{"compound": "SnB2O4", "space_group": "No. 60", "method": "DFT (r2SCAN)", "volume [Å³ per atom]": 11.6}
{"compound": "Ni5Ga4As2", "space_group": "Immm", "method": "DFT (r2SCAN)", "volume [Å³ per atom]": 15.0}
{"compound": "K5LiIn2NHS5", "space_group": "No. 9", "method": "r²SCAN+rVV10", "volume [Å³ per atom]": 25.2}
{"compound": "LiCuMgSe2", "space_group": "No. 156", "method": "DFT (r2SCAN)", "volume [Å³ per atom]": 18.0}
{"compound": "CdP2Se3", "space_group": "P3", "method": "r²SCANh", "volume [Å³ per atom]": 29.9}
{"compound": "CsPt2Sb", "space_group": "Pmmn", "method": "r²SCAN+rVV10", "volume [Å³ per atom]": 29.1}
{"compound": "CoGa3O6", "space_group": "No. 11", "method": "r²SCAN+U", "volume [Å³ per atom]": 10.1}
{"compound": "Ga2ZrSe4", "space_group": "R3m", "method": "hybrid DFT (HSE06)", "volume [Å³ per atom]": 27.9}
{"compound": "Au4Hg2Cd3", "space_group": "No. 139", "method": "DFT (r2SCAN)", "volume [Å³ per atom]": 19.7}
{"compound": "chalcopyrite ZnSiAs2", "space_group": "No. 122", "method": "hybrid DFT (HSE06)", "volume [Å³ per atom]": 21.7}
{"compound": "SrMnO3", "space_group": "No. 166", "experiment": "SrMnO3 (P63/mmc): volume = 11.64 Å³/atom (diffraction)", "method": "hybrid DFT (HSE06)", "volume [Å³ per atom]": 11.8}
{"compound": "CsAsO3", "space_group": "No. 57", "method": "r²SCAN+rVV10", "volume [Å³ per atom]": 18.4}
{"compound": "calcite-type AlBO3", "space_group": "No. 167", "experiment": "volume = 7.91 Å³/atom (diffraction)", "method": "DFT (r2SCAN)", "volume [Å³ per atom]": 7.9}
{"compound": "Si4SeS7", "space_group": "No. 5", "method": "DFT (r2SCAN)", "volume [Å³ per atom]": 24.6}
{"compound": "Ir3Se6Br2", "space_group": "No. 148", "method": "DFT (r2SCAN)", "volume [Å³ per atom]": 20.8}
{"compound": "Ta7Se2S", "space_group": "No. 12", "method": "r²SCAN+rVV10", "volume [Å³ per atom]": 17.9}
{"compound": "Sn(CO3)2", "space_group": "No. 14", "method": "DFT (r2SCAN)", "volume [Å³ per atom]": 11.3}
{"compound": "monoclinic BaBiO3", "space_group": "No. 12", "experiment": "volume = 16.51 Å³/atom (diffraction)", "method": "DFT (r2SCAN)", "volume [Å³ per atom]": 16.6}
{"compound": "MgSnF4", "space_group": "No. 5", "method": "r²SCAN+rVV10", "volume [Å³ per atom]": 13.7}
{"compound": "Ba3SiO", "space_group": "No. 148", "method": "r²SCAN+rVV10", "volume [Å³ per atom]": 33.0}
{"compound": "Y2FeTiO6", "space_group": "P21/c", "method": "DFT (r2SCAN)", "volume [Å³ per atom]": 11.4}
{"compound": "NiPd7", "space_group": "No. 225", "method": "DFT (r2SCAN)", "volume [Å³ per atom]": 14.5}
{"compound": "Sc3Ti13C14", "space_group": "No. 221", "method": "DFT (r2SCAN)", "volume [Å³ per atom]": 11.2}
{"compound": "Mg8NbSb3N12", "space_group": "P2", "method": "DFT (r2SCAN)", "volume [Å³ per atom]": 10.7}
{"compound": "TiO2", "space_group": "No. 59", "experiment": "TiO2 (P42/mnm): volume = 10.41 Å³/atom (diffraction)", "method": "hybrid DFT (HSE06)", "volume [Å³ per atom]": 12.2}
{"compound": "CuTe", "space_group": "R3m", "system": "no spin", "experiment": "CuTe (Pmmn): volume = 22.45 Å³/atom (diffraction)", "method": "DFT (r2SCAN)", "volume [Å³ per atom]": 24.2}
{"compound": "Mg2P2Se6", "space_group": "No. 12", "experiment": "Mg2P2Se6 (R-3): volume = 23.91 Å³/atom (diffraction)", "method": "hybrid DFT (HSE06)", "volume [Å³ per atom]": 26.9}
{"compound": "CdSiAsP", "space_group": "No. 24", "method": "r²SCAN+rVV10", "volume [Å³ per atom]": 22.3}
{"compound": "Sn3Si2Te6", "space_group": "No. 167", "method": "hybrid DFT (HSE06)", "volume [Å³ per atom]": 33.8}
{"compound": "Li2PtAl2", "space_group": "No. 166", "method": "DFT (r2SCAN)", "volume [Å³ per atom]": 14.3}
{"compound": "TlInSe2", "space_group": "R-3m", "experiment": "TlInSe2 (I4/mcm): volume = 27.77 Å³/atom (diffraction)", "method": "r²SCAN+rVV10", "volume [Å³ per atom]": 26.8}
{"compound": "LiMgMnV6O12", "space_group": "Imma", "method": "hybrid DFT (HSE06)", "volume [Å³ per atom]": 10.7}